First-principles data

Compound  Space group  System  Functional  Remark  Result  lab value
hexagonal magnesium diboride  -  -  r2SCAN  -  E$_{f}$ -0.19 eV per atom  formation enthalpy -51.5 kJ/mol (calorimetry)
Pd5Ag2Cu  I4/mmm  -  SevenNet-0 (machine-learned potential)  -  bulk modulus 133 GPa  -
YScCu$_{2}$Si$_{2}$  Imm2, #44  -  PET-OMat-S (machine-learned potential)  -  mean atomic volume 17.4 Å³ per atom  -
NbPdSi  Pnma, #62  -  MS1  -  density of states N(E) averaged over approximately E$_{F}$ ± 0.4 eV 0.533 states/eV per atom  -
Bi$_{2}$O$_{2}$S (bismuth oxysulfide)  P-3m1, #164  biaxially strained by +1% in the (0001) plane  SOGGA11  without LO-TO splitting  highest phonon wavenumber at q = 0 (without LO–TO splitting) 380 cm⁻¹  -
Sn$_{2}$Pb$_{2}$SSe$_{2}$Te  Pmm2, #25  -  r2SCAN  -  E$_{f}$ -0.48 eV per atom  -
ZnGaAlO$_{4}$  I-4, #82  -  HSE06  -  maximum phonon frequency at Γ (simulation cell) 756.1 cm⁻¹  -
Mn$_{2}$Ge  P6$_{3}$/mmc, #194  biaxially strained by -1% in the (0001) plane  PBEsol+DMFT  -  maximum long-time d-shell magnetic moment in the paramagnetic phase 3.191 μ_B; highest instantaneous on-site magnetic moment of the d electrons 3.423 μ_B  -